Computed values

PET-MAD-S 1.6+D3(BJ) (machine-learned potential) run on GeSbSe (space group C2/m, No. 12) finished: cell volume per atom = 27.9 Å³ per atom
r²SCAN+D3(BJ) run on C14H10As4 (space group P-1, No. 2) finished: cell volume per atom = 12.2 Å³ per atom
PET-OMAD-S (machine-learned potential) run on ordered Al2S0.5Se2.5 (space group C2/m, No. 12) finished: cell volume per atom = 20.3 Å³ per atom
r²SCAN run on AgGe2Te3 (space group C2/m, No. 12), Immm-type ordering finished: cell volume per atom = 25.6 Å³ per atom
PBEsol run on hexagonal Gd2O3 (space group P-3m1, No. 164), +0.5% (10-10) biaxial strain finished: cell volume per atom = 13.9 Å³ per atom [measured: unstrained Gd2O3 (Ia-3): volume 15.80 Å³/atom (293 K, diffraction)]
MACE-MPA-0 (machine-learned potential) run on Ag3InP2O8 (space group C2/m, No. 12), +3% (001) biaxial strain finished: cell volume per atom = 13.6 Å³ per atom
r²SCAN run on ordered InP0.125As0.5Sb0.375 (space group R3m, No. 160) finished: cell volume per atom = 30.6 Å³ per atom
PET-OMat-S (machine-learned potential) run on HgMg2S3 (space group P3m1, No. 156) finished: cell volume per atom = 24.3 Å³ per atom
rev-vdW-DF2 run on CuSiO3 (space group Pmma, No. 51), -2.4% (001) biaxial strain (remark: not the ground state) finished: cell volume per atom = 11.4 Å³ per atom [measured: unstrained CuSiO3 (R-3): volume 15.50 Å³/atom (diffraction)]
r²SCAN+D3(BJ) run on C8H8Br4 (space group P21/c, No. 14), external pressure of 1 GPa finished: cell volume per atom = 12.3 Å³ per atom [measured: C8H8Br4 (P21/c) at ambient pressure: volume 13.40 Å³/atom (173 K, diffraction)]
r²SCAN run on Ag5Li3 (space group P4/mmm, No. 123) finished: cell volume per atom = 17.5 Å³ per atom
LDA run on SrZnBiSb (space group I4/mmm) finished: cell volume per atom = 26.8 Å³ per atom
SCAN+rVV10 run on Hf3IrHg2Al3 (space group P-62m, No. 189), external pressure of 12 GPa finished: cell volume per atom = 16.7 Å³ per atom
HSE06 run on ScGeNO2 (space group I212121) finished: cell volume per atom = 10.1 Å³ per atom
PBEsol run on ordered Ti1.5Zr0.5BiP (space group P-6m2, No. 187), P3m1 configuration, 23% heteroatomic pairs finished: cell volume per atom = 19.0 Å³ per atom
HSE03+SOC run on SrAuAs (space group P-6m2, No. 187), +1.2% (0001) biaxial strain finished: cell volume per atom = 25.5 Å³ per atom
PBEsol run on Mg2IrO4 (space group P2/m, No. 10) (remark: doubtful) finished: cell volume per atom = 10.5 Å³ per atom
PBEsol run on YLa3O6 (space group R-3, No. 148) finished: cell volume per atom = 17.3 Å³ per atom
r²SCAN run on Ta2MoGe2Si4 (space group C2, No. 5), external pressure of 6 GPa finished: cell volume per atom = 14.2 Å³ per atom
r²SCAN run on NiCuAl (space group Imma) finished: cell volume per atom = 12.3 Å³ per atom
PBEsol run on Sn3CGe2 (space group Imm2, No. 44), external pressure of 6 GPa finished: cell volume per atom = 21.9 Å³ per atom
LAK run on AgScSe2 (space group P42/m) finished: cell volume per atom = 33.2 Å³ per atom
HSE06 run on Li3Sn (space group Fm-3m, No. 225) finished: cell volume per atom = 17.4 Å³ per atom
HSE06+D3(BJ) run on C5H8NO3PS (space group P21/c, No. 14), external pressure of 3 GPa finished: cell volume per atom = 8.9 Å³ per atom [measured: C5H8NO3PS (P21/c) at ambient pressure: volume 10.47 Å³/atom (180 K, diffraction)]
r²SCAN run on ordered LaP0.8Sb0.2 (space group Immm, No. 71) finished: cell volume per atom = 29.3 Å³ per atom
LDA run on Y3Ru2Al (space group P4/mmm, No. 123) finished: cell volume per atom = 19.7 Å³ per atom
rev-vdW-DF2 run on Sn3S3Se2Te (space group P3m1, No. 156), +1.6% (0001) biaxial strain finished: cell volume per atom = 25.8 Å³ per atom
PET-OMat-S (machine-learned potential) run on Ti2P (space group Pnma, No. 62) finished: cell volume per atom = 14.8 Å³ per atom [measured: Ti2P (P-62m): volume 14.75 Å³/atom (diffraction)]
HSE03 run on half-Heusler TiPtSn (space group F-43m, No. 216) finished: cell volume per atom = 19.6 Å³ per atom [measured: volume 19.48 Å³/atom (diffraction)]
HSE06 run on ordered Sn2CTe0.5Se0.5 (space group P-6m2, No. 187) finished: cell volume per atom = 20.0 Å³ per atom
PBEsol run on ordered In0.5GaAl0.5PN (space group P2, No. 3), uniaxially strained by -1% along [010] finished: cell volume per atom = 16.2 Å³ per atom
PBEsol run on CaO6Cl2 (space group C2/c, No. 15) finished: cell volume per atom = 14.0 Å³ per atom